{"compound": "half-Heusler DyNiSb", "method": "optB88-vdW", "enthalpy of formation [eV per atom]": -0.93}
{"compound": "NdPO4", "space_group": "P21/c", "measured": "bulk modulus = 127 GPa (polycrystal)", "method": "HSE06+D3", "bulk modulus K [GPa]": 131}
{"compound": "tetragonal gadolinium vanadate", "space_group": "I4₁/amd, tetragonal", "measured": "a = 7.218, c = 6.356 Å (zircon, X-ray powder diffraction)", "method": "optB86b-vdW", "lattice parameter a [Å]": 7.219, "lattice constant c [Å]": 6.346}
{"compound": "jamesonite (Pb₄FeSb₆S₁₄)", "method": "r2SCAN0", "lattice parameter a [Å]": 4.149, "cell length b [Å]": 19.352, "lattice constant c [Å]": 15.628, "β angle [°]": 92.25}
{"compound": "orthorhombic cobalt gallate", "space_group": "Imma, orthorhombic", "measured": "CoGa2O4 (spinel, Fd-3m): band gap = 3.55 eV", "method": "HSE06+D3", "calculated electronic band gap [eV]": 2.71}
{"compound": "perovskite neodymium scandate", "system": "on the r2SCAN structure", "measured": "NdScO3 (Pnma): band gap = 5.52 eV (film, ellipsometry)", "method": "B3LYP", "remark": "4f levels left out", "calculated minimum direct band gap [eV]": 6.42}
{"compound": "B3 beryllium telluride", "method": "r²SCAN", "enthalpy of formation [eV per atom]": -0.47}
{"compound": "Sc2Co", "space_group": "I4/mcm", "measured": "formation enthalpy = -80.2 kJ/mol (give or take 0.02, by direct synthesis calorimetry)", "method": "AM05", "enthalpy of formation [eV per atom]": -0.23}
{"compound": "tetragonal hafnium germanate", "space_group": "I4₁/a, tetragonal", "measured": "volume = 10.34 Å³/atom (diffraction)", "method": "r2SCAN+D4", "V/N [Å^3/atom]": 10.3}
{"compound": "alpha-calcium tetraborate", "method": "r2SCANh", "V/N [Å^3/atom]": 9.8}
{"compound": "monoclinic KSb₅S₈", "space_group": "Pc, monoclinic", "system": "on the r2SCAN+rVV10 structure", "measured": "optical gap = 1.82 eV (crystalline)", "method": "CAM-B3LYP", "calculated electronic band gap [eV]": 4.75}
{"compound": "antifluorite potassium oxide", "measured": "cohesive energy = 2.7338 eV per atom (0 K)", "method": "r²SCAN", "cohesive energy E_coh [eV per atom]": 2.68}
{"compound": "A15 V₃Sn", "method": "r2SCAN+rVV10", "spin moment of vanadium [μ_B]": 1.45}
{"compound": "CsCl-type ScAu", "measured": "a = 3.369 Å (experimental lattice constant quoted from earlier work)", "method": "vdW-DF-cx", "lattice parameter a [Å]": 3.359}
{"compound": "monoclinic Bi₂Mo₂O₉", "space_group": "P2₁/c, monoclinic", "measured": "volume = 14.81 Å³/atom (diffraction)", "method": "vdW-DF-cx", "V/N [Å^3/atom]": 14.6}
{"compound": "AlB2-type ZrB2", "space_group": "P6/mmm", "measured": "volume = 10.18 Å³/atom (diffraction)", "method": "vdW-DF-cx", "V/N [Å^3/atom]": 10.2}
{"compound": "B4C", "space_group": "Cm", "measured": "B4C (R-3m): shear modulus = 185 GPa (298 K), Poisson's ratio = 0.18 (typical polycrystalline ceramic, density 2.52 g/cm3); B4C (rhombohedral, R-3m): Young's modulus = 445 GPa (298 K)", "method": "r2SCANh", "shear modulus (isotropic average) [GPa]": 217, "E (polycrystalline average) [GPa]": 505, "orientation-averaged Poisson's ratio": 0.164}
{"compound": "rock-salt SrSe", "space_group": "Fm-3m", "system": "on the r2SCAN+rVV10 structure", "measured": "smallest direct gap = 4.47 eV (NaCl type, single crystal, 2 K, direct gap at X point)", "method": "TASK", "calculated minimum direct band gap [eV]": 4.28}
{"compound": "layered LiCoO2", "space_group": "R-3m", "measured": "highest zone-centre phonon = 595 cm⁻¹ (rhombohedral layered, Raman spectroscopy)", "method": "PBEsol, harmonic, on the crystal relaxed again in that", "remark": "without LO-TO splitting", "maximum zone-center phonon frequency (no LO-TO splitting) [cm^-1]": 585}
{"compound": "O'3-sodium nickel oxide", "space_group": "C2/m, monoclinic", "method": "PBE0", "calculated electronic band gap [eV]": 3.20}
{"compound": "cubic ytterbium", "space_group": "Fm-3m, cubic", "measured": "Yb (P63/mmc): volume = 41.63 Å³/atom (diffraction)", "method": "rev-vdW-DF2", "V/N [Å^3/atom]": 33.3}
{"compound": "hexagonal bismuth tellurochloride", "space_group": "P6₃mc, hexagonal", "system": "on the r2SCAN+rVV10 structure", "measured": "band gap = 0.7 eV (polar hexagonal layered, optical spectroscopy)", "method": "LC-ωPBE", "calculated electronic band gap [eV]": 5.88}
{"compound": "K3SmAs2S8", "space_group": "C2/c", "method": "MS2", "enthalpy of formation [eV per atom]": -1.04}
{"compound": "monoclinic BeAlSiO₄(OH)", "space_group": "P2₁/c, monoclinic", "method": "rVV10", "shear modulus (isotropic average) [GPa]": 90.8, "E (polycrystalline average) [GPa]": 225, "orientation-averaged Poisson's ratio": 0.241, "elastic stiffness c11 [GPa]": 268, "elastic stiffness c12 [GPa]": 81.3, "elastic stiffness c13 [GPa]": 97.4}